Formula  Space group  System  observed  Method  Remark  Result
Ge₄HfO₁₆SiSn₂  P1  -  -  DFT (PBE)  -  hole mass (harmonic mean over directions) 4.636 m_e
Al₄SSeTe₂  -  S-site As (AsS) in a sheet, 1 in 4  -  DFT (PBEsol)  -  lattice constant a 3.870 Å; lattice constant b 6.709 Å; height between the outermost atoms 5.096 Å; mean distance from the doped site to its 3 nearest neighbours 2.470 Å; change in area per atom 1.433 %
InGaAl2P4  P-4m2  Bi substituting for P (next to 2 Al and 2 Ga), 6.25% Bi  -  DFT (PBE)  -  lattice constant a 4.011 Å; lattice constant c 11.33 Å; mean distance from the doped site to its 4 nearest neighbours 2.652 Å; change in volume per atom 2.854 %
GeSiW  I4mm  -  -  WC  doubtful: the average over energy may be far from the value at the Fermi level itself, and can even change the other way  density of states within about 0.4 eV of the Fermi level 0.198 states/eV per atom
Al₂As₅GaIn₂(010) surface  Cm  4.2 Å film  -  DFT (PBE)  -  electron affinity 3.62 eV
GeRu₂Si(110) surface  P4/mmm  4.2 Å film  -  rVV10  -  density of states within about 0.2 eV of the Fermi level 0.899 states/eV per atom
CdCl2  R-3m  sheet, 4 layers  -  HSE06@PBE  -  ionization energy 8.91 eV
AsInMo₆  Pm3̄  -  -  DFT (PBE)  -  density of states within about 0.4 eV of the Fermi level 0.545 states/eV per atom
BaO₆SnSrZr  Pmmm  -  -  mBJ  -  electron effective mass 0.40 electron masses
C  Fmmm  sheet, 1 layer  -  DFT (LDA)  -  cleavage energy 0.13 J/m²
BeO₄Zn₃  I4̄2m  neutral Zn-site vacancy (VZn) (site 1 of 2), 32-atom cell  -  DFT (PBEsol)  -  mean outward shift of the defect site's first shell of neighbours 0.216 Å; largest shift of a host atom 0.216 Å
SnPtSe4  P2/m  sheet, 1 layer  -  r2SCAN+SOC  doubtful: it includes the strain energy of another functional's geometry  formation energy -0.41 eV per atom
BaSrO2  P4/mmm  (110) surface, 5.4 Å film  -  optB88-vdW  -  calculated band gap 1.57 eV
NbWSi4  C2/m  (100) surface, 16.0 Å film  -  PET-MAD-S 1.6 (machine-learned potential)  -  surface energy 2.03 J/m²
cubic lanthanum dihydride(311) surface  -  10.1 Å film  -  RPBE  -  density of states within about 0.2 eV of the Fermi level 0.378 states/eV per atom
HfSe₆TiZr  P3m1  -  -  PBE+D3(BJ)  -  formation energy -1.25 eV per atom
AlInSe₂Te  Cm  atomically thin sheet, 1 layer  -  PBEsol+D3  -  density of states within about 0.2 eV of the Fermi level 0.118 states/eV per atom
CdHgSTe(112̄0) surface  R3m  8.7 Å film  -  DFT (PBE)  doubtful: it includes the strain energy of another functional's geometry  surface energy 0.09 J/m²
SSeZn₂  P4̄m2  -  -  DFT (LDA)  -  shear modulus (Hill average) 34.05 GPa; Young's modulus (Hill average) 89.27 GPa; elastic constant C11 133.3 GPa; elastic constant C12 38.36 GPa; elastic constant C13 64.52 GPa; elastic constant C33 106.8 GPa
Bi2Te2Se  R-3m  sheet, 1 layer  -  PET-OMat-S+D3(BJ) (machine-learned potential)  -  cleavage energy 0.40 J/m²
Ga₃Zr(100) surface  I4/mmm  3.9 Å film  -  DFT (r2SCAN)  doubtful: it includes the strain energy of another functional's geometry  surface energy 1.53 J/m²
wurtzite indium monoantimonide  P6₃mc  -  InSb (P63mc): a = 4.571, c = 7.522 Å (nanostructure, X-ray diffraction); InSb (zincblende, F-43m): density 5.7751 g/cm³ (300 K)  DFT (PBEsol)  -  lattice constant a 4.600 Å; lattice constant c 7.567 Å; density 5.666 g/cm³; mean distance to the nearest neighbour 2.822 Å; shortest distance between two atoms 2.822 Å
WC-type NbN  P-6m2  (11-20) surface, 14.6 Å film  -  DFT (PBEsol)  -  density of states within about 0.2 eV of the Fermi level 0.343 states/eV per atom
L12 AlFe₃(111) surface  -  10.4 Å film  -  MACE-MPA-0 (machine-learned potential)  -  surface energy 1.95 J/m²